First-principles data

When tetragonal Cu2AgNi [#119] is calculated with PET-OMat-S (machine-learned potential), the Hill-averaged shear modulus GH is 43.59 GPa, the VRH Young's modulus is 118.6 GPa, the elastic modulus C11 is 169.4 GPa, the elastic modulus C12 is 128.5 GPa, the elastic modulus C13 is 125.9 GPa and the elastic modulus C33 is 174.7 GPa.
When monoclinic Ge2SeTe [#8] is calculated with PET-OMat-S (machine-learned potential), the Hill-averaged shear modulus GH is 20.44 GPa, the VRH Young's modulus is 50.85 GPa, the νH is 0.244, the longitudinal acoustic velocity (polycrystalline average) is 3.290 km/s, the polycrystalline shear wave velocity is 1.914 km/s and the Debye characteristic temperature from elastic data is 212.9 K.
We ran MACE-MPA-0 (machine-learned potential) on Cd3Ga2SnO8 [Cm] and found that its Hill-averaged shear modulus GH is 35.95 GPa, its VRH Young's modulus is 98.81 GPa, its νH is 0.374, its longitudinal acoustic velocity (polycrystalline average) is 5.281 km/s, its polycrystalline shear wave velocity is 2.366 km/s and its Debye characteristic temperature from elastic data is 334.9 K.
When Nb2O5 [Pbam] is calculated with MACE-MPA-0 (machine-learned potential), the Hill-averaged shear modulus GH is 20.26 GPa and the VRH Young's modulus is 51.34 GPa. As measured, Nb2O5 (P2/m) has a shear modulus of 58.5 GPa (polycrystal, 295 K, sonic resonance). As measured, Nb2O5 (phase not stated) has a Young's modulus of 180 GPa (298 K).
When rhombohedral MgCa3Te8 [#148] is calculated with SevenNet-0 (machine-learned potential), the Hill-averaged shear modulus GH is 3.60 GPa, the VRH Young's modulus is 10.42 GPa, the max. Γ phonon freq. (computed cell) is 190.8 cm^-1, the MgTe2–CaTe2 mixing energy (Pa-3 endmembers as reference) is 0.944 meV atom⁻¹, the νH is 0.448 and the longitudinal acoustic velocity (polycrystalline average) is 2.863 km/s.
We ran PET-OMat-S (machine-learned potential) on Co5NiP3 [Amm2] and found that its Hill-averaged shear modulus GH is 73.86 GPa, its VRH Young's modulus is 198.2 GPa, its max. Γ phonon freq. (computed cell) is 440.4 cm^-1, its Ni2P–Co2P mixing energy (P-62m endmembers as reference) is 0.922 meV atom⁻¹, its νH is 0.341 and its longitudinal acoustic velocity (polycrystalline average) is 6.326 km/s.
We ran PBE on rock-salt scandium nitride [#225] and found that its Hill-averaged shear modulus GH is 154.6 GPa, its VRH Young's modulus is 368.3 GPa, its elastic modulus C11 is 386.4 GPa, its elastic modulus C12 is 105.1 GPa, its elastic modulus C44 is 164.6 GPa and its νH is 0.191.
We ran PBE on ZrTiPt2Si2 [Pmn21] (remark: doubtful) and found that its Hill-averaged shear modulus GH is 98.85 GPa, its VRH Young's modulus is 251.9 GPa, its νH is 0.274, its longitudinal acoustic velocity (polycrystalline average) is 5.564 km/s, its polycrystalline shear wave velocity is 3.104 km/s and its Debye characteristic temperature from elastic data is 410.1 K.
We ran MACE-MPA-0 (machine-learned potential) on orthorhombic Al3As2Sb [#44] and found that its Hill-averaged shear modulus GH is 30.44 GPa, its VRH Young's modulus is 79.46 GPa, its νH is 0.305, its hardness (Vickers, empirical estimate) is 4.596 GPa, its longitudinal acoustic velocity (polycrystalline average) is 5.297 km/s and its polycrystalline shear wave velocity is 2.804 km/s.
We ran SevenNet-l3i5 (machine-learned potential) on orthorhombic Zn2CdMgO4 [#38] and found that its Hill-averaged shear modulus GH is 27.46 GPa, its VRH Young's modulus is 75.66 GPa, its νH is 0.378, its longitudinal acoustic velocity (polycrystalline average) is 5.345 km/s, its polycrystalline shear wave velocity is 2.369 km/s and its Debye characteristic temperature from elastic data is 329.8 K.
We ran PET-OMat-S (machine-learned potential) on monoclinic Ni3Pt4 [#8] and found that its Hill-averaged shear modulus GH is 74.03 GPa and its VRH Young's modulus is 199.5 GPa.
When wurtzite AlP [P63mc] is calculated with GFN1-xTB (tight binding), the Hill-averaged shear modulus GH is 36.70 GPa, the VRH Young's modulus is 93.19 GPa, the elastic modulus C11 is 121.7 GPa, the elastic modulus C12 is 47.28 GPa, the elastic modulus C13 is 32.50 GPa and the elastic modulus C33 is 138.9 GPa.
When orthorhombic Sn2SiGe3 [#36] is calculated with PET-MAD-S 1.6 (machine-learned potential), the Hill-averaged shear modulus GH is 37.07 GPa, the VRH Young's modulus is 91.63 GPa, the max. Γ phonon freq. (computed cell) is 377.9 cm^-1, the SiGe–SnGe mixing energy (P63mc endmembers as reference) is 13.55 meV atom⁻¹, the νH is 0.236 and the hardness (Vickers, empirical estimate) is 5.597 GPa.
When Mo4Te3S5 [Cm] is calculated with PET-OMat-S+D3(BJ) (machine-learned potential), the Hill-averaged shear modulus GH is 33.50 GPa, the VRH Young's modulus is 83.93 GPa and the νH is 0.253.
When monoclinic PtIrGeSi [#11] is calculated with PET-OMat-S (machine-learned potential), the Hill-averaged shear modulus GH is 80.34 GPa and the VRH Young's modulus is 209.3 GPa.
We ran r²SCAN on In2GaAlSb2As2 [Pmm2] and found that its Hill-averaged shear modulus GH is 30.72 GPa, its VRH Young's modulus is 77.89 GPa, its max. Γ phonon freq. (computed cell) is 322.4 cm^-1, its νH is 0.268, its hardness (Vickers, empirical estimate) is 4.638 GPa and its longitudinal acoustic velocity (polycrystalline average) is 4.315 km/s.
When LuLa [P-6m2] is calculated with PET-OMat-S (machine-learned potential), the Hill-averaged shear modulus GH is 19.51 GPa, the VRH Young's modulus is 48.96 GPa, the elastic modulus C11 is 58.32 GPa, the elastic modulus C12 is 20.65 GPa, the elastic modulus C13 is 19.33 GPa and the elastic modulus C33 is 64.64 GPa.
We ran MACE-MPA-0 (machine-learned potential) on monoclinic TiWO4 [#13] (remark: doubtful: it relaxed to a cell whose proportions differ from the given one's by over 8%) and found that its Hill-averaged shear modulus GH is 64.10 GPa, its VRH Young's modulus is 173.6 GPa, its νH is 0.354, its longitudinal acoustic velocity (polycrystalline average) is 6.282 km/s, its polycrystalline shear wave velocity is 2.985 km/s and its Debye characteristic temperature from elastic data is 444.5 K.
When MgGeO3 [C2/m] is calculated with MACE-MPA-0+D3(BJ) (machine-learned potential), the Hill-averaged shear modulus GH is 44.92 GPa, the VRH Young's modulus is 121.9 GPa, the max. Γ phonon freq. (computed cell) is 790.3 cm^-1, the νH is 0.357, the longitudinal acoustic velocity (polycrystalline average) is 6.546 km/s and the polycrystalline shear wave velocity is 3.086 km/s. Experimentally, MgGeO3 (ilmenite structure, R-3) has a longitudinal speed of sound of 7.97 km/s (polycrystal) and a transverse speed of sound of 4.21 km/s (polycrystal).
When MnCdV2O7 [C2] is calculated with PET-OMat-S (machine-learned potential), the Hill-averaged shear modulus GH is 25.41 GPa, the VRH Young's modulus is 69.17 GPa, the max. Γ phonon freq. (computed cell) is 875.7 cm^-1, the Mn2V2O7–Cd2V2O7 mixing energy (C2/m endmembers as reference) is -0.354 meV atom⁻¹, the νH is 0.361 and the longitudinal acoustic velocity (polycrystalline average) is 5.363 km/s.
We ran PET-MAD-S 1.6 (machine-learned potential) on Ta2NbW3C5 [P1] and found that its Hill-averaged shear modulus GH is 145.0 GPa, its VRH Young's modulus is 374.9 GPa, its max. Γ phonon freq. (computed cell) is 680.6 cm^-1, its Nb3W3C5–Ta3W3C5 mixing energy (Cm endmembers as reference) is 0.463 meV atom⁻¹, its νH is 0.293 and its longitudinal acoustic velocity (polycrystalline average) is 5.905 km/s.
We ran PET-OMat-S (machine-learned potential) on RuNiSi2 [P21] and found that its Hill-averaged shear modulus GH is 92.66 GPa, its VRH Young's modulus is 242.5 GPa, its νH is 0.309, its longitudinal acoustic velocity (polycrystalline average) is 6.766 km/s, its polycrystalline shear wave velocity is 3.559 km/s and its Debye characteristic temperature from elastic data is 514.0 K.
When monoclinic BiSb3Te6 [#6] is calculated with PET-MAD-S 1.6+D3(BJ) (machine-learned potential), the Hill-averaged shear modulus GH is 16.27 GPa, the VRH Young's modulus is 40.79 GPa and the νH is 0.254. In the lab, Bi0.5Sb1.5Te3 (alloy, R-3m) shows a shear modulus of 21.1 GPa (initial sample before powdering, 4 mass% excess Te, ultrasonic), a Young's modulus of 45 GPa (polycrystal, ball milled, spark plasma sintered, grain size about 63 um, PEM) and a Poisson's ratio of 0.28 (polycrystal, melt spun, plasma activated sintered).
We ran MACE-MPA-0 (machine-learned potential) on trigonal HfTi2CN2 [#164] and found that its Hill-averaged shear modulus GH is 177.2 GPa, its VRH Young's modulus is 433.3 GPa, its elastic modulus C11 is 503.9 GPa, its elastic modulus C12 is 138.4 GPa, its elastic modulus C13 is 153.7 GPa and its elastic modulus C33 is 446.6 GPa.
When trigonal Si3Ge2Sn [#156] is calculated with SevenNet-0 (machine-learned potential), the Hill-averaged shear modulus GH is 23.91 GPa, the VRH Young's modulus is 63.54 GPa, the elastic modulus C11 is 94.66 GPa, the elastic modulus C12 is 46.15 GPa, the elastic modulus C13 is 43.89 GPa and the elastic modulus C33 is 98.62 GPa.
We ran Stillinger-Weber (force field) on orthorhombic Cd4Hg4Se4TeS3 [#44] and found that its Hill-averaged shear modulus GH is 25.68 GPa, its VRH Young's modulus is 66.70 GPa, its max. Γ phonon freq. (computed cell) is 345.7 cm^-1 and its HgCdSeTe–HgCdSeS mixing energy (Pmm2 endmembers as reference) is 10.12 meV atom⁻¹.
When Sn3Ge2Si [P3m1] is calculated with GFN1-xTB (tight binding), the Hill-averaged shear modulus GH is 23.46 GPa, the VRH Young's modulus is 63.08 GPa, the elastic modulus C11 is 101.5 GPa, the elastic modulus C12 is 54.78 GPa, the elastic modulus C13 is 46.68 GPa and the elastic modulus C33 is 108.8 GPa.
When t-zirconia is calculated with PBE, the Hill-averaged shear modulus GH is 46.97 GPa, the VRH Young's modulus is 128.6 GPa, the elastic modulus C11 is 335.8 GPa, the elastic modulus C12 is 210.9 GPa, the elastic modulus C13 is 52.17 GPa and the elastic modulus C33 is 248.0 GPa. In experiments on ZrO2 (P42/nmc), the Young's modulus is 205 GPa (298 K, partially stabilised with 3 mol% Y2O3). In experiments on ZrO2 (monoclinic, P21/c), the shear modulus is 96.3 GPa (polycrystal, 298 K).
When Sc2ZnO4 [Fd-3m] is calculated with MACE-MPA-0 (machine-learned potential), the Hill-averaged shear modulus GH is 70.01 GPa, the VRH Young's modulus is 183.0 GPa, the elastic modulus C11 is 224.4 GPa, the elastic modulus C12 is 124.6 GPa, the elastic modulus C44 is 87.81 GPa and the νH is 0.307.
When orthorhombic MgNa2SeS [#24] is calculated with MACE-MPA-0 (machine-learned potential), the Hill-averaged shear modulus GH is 12.62 GPa, the VRH Young's modulus is 32.57 GPa, the max. Γ phonon freq. (computed cell) is 289.5 cm^-1, the Na2MgSe2–Na2MgS2 mixing energy (P-4m2 endmembers as reference) is 0.529 meV atom⁻¹, the νH is 0.290 and the longitudinal acoustic velocity (polycrystalline average) is 4.394 km/s.
We ran EAM (force field) on cubic Ti2CoFe [#225] and found that its Hill-averaged shear modulus GH is 44.35 GPa, its VRH Young's modulus is 120.1 GPa, its FeTi–CoTi mixing energy (Pm-3m endmembers as reference) is -13.28 meV atom⁻¹, its νH is 0.353, its longitudinal acoustic velocity (polycrystalline average) is 5.622 km/s and its polycrystalline shear wave velocity is 2.677 km/s.
When monoclinic Zn2Mg3HgS4Se2 [#8] is calculated with PET-OMAD-S (machine-learned potential), the Hill-averaged shear modulus GH is 12.13 GPa, the VRH Young's modulus is 34.03 GPa, the max. Γ phonon freq. (computed cell) is 355.3 cm^-1, the HgZn5S4Se2–HgMg5S4Se2 mixing energy (Cm endmembers as reference) is 10.96 meV atom⁻¹, the νH is 0.402 and the longitudinal acoustic velocity (polycrystalline average) is 4.216 km/s.